DFT results

## ordered ZnS₀.₇₅Te₀.₂₅ in Cm, at 2 GPa
GLLB-SC results
remark: doubtful
hole mass (harmonic mean over directions): 0.372 m_e

## SnPtSe2S2, sheet, +3% biaxial strain in its plane
DFT (PBE) results
electron affinity: 4.73 eV

## W₂MoS₃Se₃, two-dimensional structure, +1% in-plane biaxial strain
DFT (PBE) results
remark: doubtful
electron affinity: 3.88 eV

## ordered W₀.₇₅Mo₀.₂₅SSe in Cm, +0.8% (100) biaxial strain
PBE0@PBE results
calculated smallest direct gap: 2.530 eV

## cubic SrTiO₃ in Pm-3m, ε_biax = +2% in the (001) plane, all other strains zero
DFT (PBE) results
lowest optical phonon at the zone centre (negative if imaginary): -227.9 cm⁻¹
mean electronic relative permittivity: 6.450
long-wavelength refractive index (mean over directions): 2.540
birefringence (extraordinary less ordinary index): 0.020
lab value: unstrained SrTiO3 (Pm-3m): refractive index 2.2907 (at 1400 nm); unstrained SrTiO3 (perovskite, Pm-3m): electronic permittivity 5.2; unstrained SrTiO3 (phase not stated): size of the birefringence 0.001 (single crystal, 99% 18O-substituted, ferroelectric, approximate low-temperature maximum, zero field, rotating analyzer)

## ordered InSb₀.₅P₀.₅ in P-4m2
DFT (PBE) results
remark: doubtful
elastic constant C44: 29.15 GPa
Poisson's ratio (Hill average): 0.304
Vickers hardness (empirical estimate): 3.128 GPa
longitudinal speed of sound in a polycrystal: 3.801 km/s
transverse speed of sound in a polycrystal: 2.018 km/s
elastic Debye temperature: 213.3 K

## InGaS₃ in C2/m
HSE06@PBE results
calculated smallest direct gap: 1.082 eV
lab value: InGaS3 (P61): band gap 2.73 eV (imaging spectroscopic ellipsometry)

## AgI-IV, +3% (001) biaxial strain
PBE+D3(BJ) results
remark: without LO-TO splitting
highest zone-center phonon frequency: 117 cm⁻¹
lab value: AgI (P63mc): highest zone-centre phonon 112 cm⁻¹ (nanostructure, Raman scattering)